Calculated properties

Q: What does DFT-r2SCAN give for Y3NiSb3 (space group P4/nmm)?
A: The computed bandgap energy is 0.0 eV.

Task: estimate the DFT-HSE06 result for β-BaZn2As2 (space group I4/mmm, No. 139).
Answer: computed bandgap energy 0.3 eV
Experiment gives it a band gap of 0.23 eV (tetragonal ThCr2Si2-type (beta), ceramic, four-probe dc conductivity).

Q: What does DD-r²SCANH with spin-orbit coupling give for Rb2Ti2O5 (space group Cmce)?
A: The computed bandgap energy is 7.5 eV.

Q: What does DFT-HSE06 give for barium orthotitanate (space group Fmm2, No. 42)?
A: The computed bandgap energy is 3.6 eV.

Task: estimate the DFT-HSE06 result for CuGaBPO6 (space group Cc, No. 9).
Answer: computed bandgap energy 3.7 eV

Q: What does DD-RSH-CAM with spin-orbit coupling give for calcium magnesium selenide (CaMg2Se3) (space group P-3m1, No. 164)?
A: The computed bandgap energy is 3.6 eV.

Task: estimate the G0W0 with spin-orbit coupling result for Be2(NH3)Te2 (space group Cmc21).
Answer: computed bandgap energy 3.6 eV

Q: What does DFT-HSE06 give for strontium fluoroberyllate (space group I41/a, No. 88)?
A: The computed bandgap energy is 10.0 eV.

Task: estimate the r²SCAN+rVV10 result for PbP2N4 (space group Pna21, No. 33).
Answer: computed bandgap energy 3.3 eV

Q: What does r²SCAN+rVV10 give for Cs2Li2BeAl2As4 (space group Ibam, No. 72)?
A: The computed bandgap energy is 1.5 eV.

Q: What does DD-RSH-CAM with spin-orbit coupling give for orthorhombic bismuth metasilicate (space group Cmc21, No. 36)?
A: The computed bandgap energy is 4.7 eV.

Task: estimate the DFT-HSE06 result for Zr2N2Po (space group P21/m).
Answer: computed bandgap energy 1.1 eV

Q: What does r²SCAN+rVV10 give for hafnium vanadium molybdenum oxide (HfV2MoO10) (space group Pmn21, No. 31)?
A: The computed bandgap energy is 2.4 eV.

Q: What does DFT-r2SCAN give for TiTa2CN2 (space group P63/mmc, No. 194)?
A: The computed bandgap energy is 0.0 eV.

Task: estimate the DFT (LDA) result for Hf3Ir4Si4 (space group Immm).
Answer: computed bandgap energy 0.0 eV

Q: What does DFT-HSE06 give for lutetium zinc cobalt sulfide (LuZn8Co15S32) (space group R3m, No. 160)?
A: The computed bandgap energy is 1.4 eV.

Task: estimate the DFT-r2SCAN result for HfNbSi2SbSe (space group P4/nmm, No. 129).
Answer: computed bandgap energy 0.0 eV

Task: estimate the DFT-HSE06 result for Ba2Ti2Si3O12 (space group P213, No. 198).
Answer: computed bandgap energy 4.8 eV

Q: What does r²SCAN+rVV10 give for Rb2Co3Ga13 (space group Pmma)?
A: The computed bandgap energy is 0.0 eV.

Q: What does HSE06+D3 give for NaMo2O4F5 (space group Ama2)?
A: The computed bandgap energy is 4.5 eV.

Q: What does DFT-r2SCAN give for ZnGeWO6 (space group P312, No. 149)?
A: The computed bandgap energy is 2.6 eV.

Task: estimate the PBE0 result for Sr23HgZr4O32 (space group Amm2).
Answer: computed bandgap energy 5.0 eV

Q: What does r²SCANh give for CuIn15WSi7O40 (space group Pm)?
A: The computed bandgap energy is 1.3 eV.

Task: estimate the r²SCAN+U result for Ti8Nb3SbO26 (space group P2/m).
Answer: computed bandgap energy 2.8 eV